DFT results

| Crystal | Space group | System | Functional | Remark | Result | measured |
|---|---|---|---|---|---|---|
| trigonal Mo$_2$S$_2$SeTe | #156 | neutral Te vacancy, 24 atoms per supercell, pure elements as reference | DFT (LDA) | doubtful: it includes the strain energy of another functional's geometry | formation energy E$_f$ 2.02 eV | - |
| monoclinic Zn$_5$CdS$_4$Se$_2$ | #8 | - | PBE+D3(BJ) | - | hole effective mass m$_h$* harmonically averaged over directions 0.359 mₑ | - |
| monoclinic calcium carbide-II | - | (010) facet, t$_{film}$ = 8.2 Å | DFT-HSE06 | - | VBM depth below vacuum 6.21 eV | - |
| trigonal Cd$_3$SSe$_2$ | #164 | (10$\bar{1}$0) facet, t$_{film}$ = 6.8 Å | optB88-vdW | - | EA 4.01 eV | - |
| orthorhombic barium orthoplumbate | #55 | - | DFT-PBE | - | direction-averaged optical dielectric constant 5.022; n$_∞$ (orientational average) 2.241 | - |
| wurtzite gallium phosphide | #186 | (11$\bar{2}$0) facet, t$_{film}$ = 5.8 Å | HSE06@PBE | - | EA 4.30 eV | GaP (cubic, F-43m): electron affinity = 4 eV |
| hexagonal InAg$_3$ | #187 | (11$\bar{2}$0) facet, t$_{film}$ = 6.1 Å | revPBE | - | electron work function 3.76 eV | - |
| CoPd | Fd-3m | (001) surface, 7.5 Å film | DFT-PBE | - | near-Fermi-level density of states (DOS, window half-width ≈ 0.2 eV) 1.275 states/eV per atom; spin polarization around the Fermi energy -73.15 %; maximum spin magnetic moment on a single atom 2.048 μ_B | - |
| LaAu | Cmcm | (010) surface, 5.7 Å film | vdW-DF | - | surface energy per unit area 0.92 J m⁻² | - |
| monoclinic Au$_2$Rb$_2$I$_5$Cl | #8 | - | DFT-PBEsol | - | volume per atom 37.4 Å^3/atom | - |
| monoclinic indium monoselenide | #8 | - | DFT-PBE | - | calculated E$_g$ 0.29 eV | InSe (phase not stated): band gap = 1.2 eV (approximate) |
| InGa2Al2N5 | Cm | neutral In-on-Al antisite (site 2 of 2), 30-atom cell, from the pure elements | DFT-PBEsol | doubtful: it relaxed to a cell whose proportions differ from the given one's by over 8% | formation energy E$_f$ 2.95 eV | - |
| tetragonal Zr$_2$N | #136 | Sn on the Zr site, substituted fraction x = 1/16 | DFT-r2SCAN | - | cell length a 5.423 angstrom; c 3.316 angstrom; ⟨d$_{NN}$⟩ (dopant site, 3-fold coordination) 2.540 angstrom; volumetric strain based on volume per atom 0.604 % | - |
| Si3CGe2 | P3m1 | (11-20) surface, 7.3 Å film | DFT-PBE | doubtful: it includes the strain energy of another functional's geometry | surface energy per unit area 0.51 J m⁻² | - |
| monoclinic W$_2$SeTe$_3$ | #6 | Nb on the W site (site 2 of 4), x_Nb = 25% | r2SCAN+D3(BJ) | - | cell length a 6.356 angstrom; cell parameter along the b axis 3.372 angstrom; ⟨d$_{NN}$⟩ (dopant site, 8-fold coordination) 2.833 angstrom; volumetric strain based on volume per atom 0.664 % | - |
| orthorhombic SnPb$_2$SeTe$_2$ | #44 | (100) facet, t$_{film}$ = 8.9 Å | DFT-PBEsol | - | VBM depth below vacuum 4.36 eV | - |
| rhombohedral Ge$_3$Si$_3$N$_8$ | #166 | Al on the Si site (6-fold site), substituted fraction x = 1/6 | PET-OMat-S (machine-learned potential) | - | energy of substitution 0.63 eV | - |
| monoclinic Si$_2$GeN$_4$ | #11 | - | PBE0@PBE | - | calculated minimum direct energy gap 6.301 eV | - |
| trigonal GeSi$_2$ | #164 | Ga on the Ge site, in-plane biaxial strain of +1%, (0001) orientation (pseudocubic {111}), 1-in-8 substitution | DFT-PBE | doubtful: the cell isn't fully relaxed | energy of substitution 0.43 eV | - |
| Mo5B2Si | Fmmm | Zn substituting for Si, 1 in 4 | DFT-PBEsol | - | energy of substitution 1.67 eV | - |
| Ga2CO | P3m1 | (11-20) surface, 6.6 Å film | WC | - | VBM depth below vacuum 5.20 eV | - |
| orthorhombic platinum silicide | #62 | (001) facet, t$_{film}$ = 8.9 Å | SevenNet-0 (machine-learned potential) | - | surface energy per unit area 0.82 J m⁻² | - |
| orthorhombic AlCd$_2$AgTe$_4$ | #25 | Bi on the Te site (next to 1 Ag, 1 Al and 2 Cd), substituted fraction x = 1/16 | r2SCAN+D3(BJ)-ATM | doubtful | near-Fermi-level density of states (DOS, window half-width ≈ 0.4 eV) 0.128 states/eV per atom | - |
| SiC | I-4m2 | B substituting for C, under +1% of biaxial strain in the (001) plane, 1 in 16 | DFT-PBE | doubtful | net spin magnetisation per cell 0.212 μ_B; maximum spin magnetic moment on a single atom 0.032 μ_B | - |
| orthorhombic Bi$_2$SrBa$_3$ | #71 | (100) facet, t$_{film}$ = 10.6 Å | DFT-PBE | - | VBM depth below vacuum 2.42 eV | - |
| cubic perovskite CsCdF3 | Pm-3m | - | DFT-r2SCAN | - | cell length a 4.488 angstrom; calculated density 5.555 g/cm3; average nearest-neighbor distance ⟨d$_{NN}$⟩ 2.430 angstrom; average bond length from Cd to its 6 closest atoms 2.244 angstrom | a = 4.47 Å, density = 5.639 g/cm³ (perovskite (cubic), 298 K, X-ray) |
| rhombohedral InAg$_2$ | #160 | (11$\bar{2}$0) facet, t$_{film}$ = 7.6 Å | MACE-MPA-0 (machine-learned potential) | - | surface energy per unit area 0.53 J m⁻² | - |
| monoclinic Bi$_2$Sb$_6$SeS$_5$Te$_6$ | #6 | - | r2SCAN+D4 | - | electron effective mass m* 0.18 mₑ | - |
| orthorhombic Ta$_3$CN$_2$ | #38 | (010) facet, t$_{film}$ = 18.5 Å | DFT-PBE | - | electron work function 4.45 eV | - |
| orthorhombic SnZnCa$_2$ | #38 | (010) facet, t$_{film}$ = 8.7 Å | DFT (LDA) | - | calculated E$_g$ 0.00 eV | - |
| rhombohedral AlInPAs | #160 | (11$\bar{2}$0) facet, t$_{film}$ = 10.1 Å | DFT (LDA) | - | EA 4.57 eV | - |
| trigonal Zn$_3$CdO$_4$ | #156 | (11$\bar{2}$0) facet, t$_{film}$ = 4.9 Å | DFT-PBEsol | - | VBM depth below vacuum 5.92 eV | - |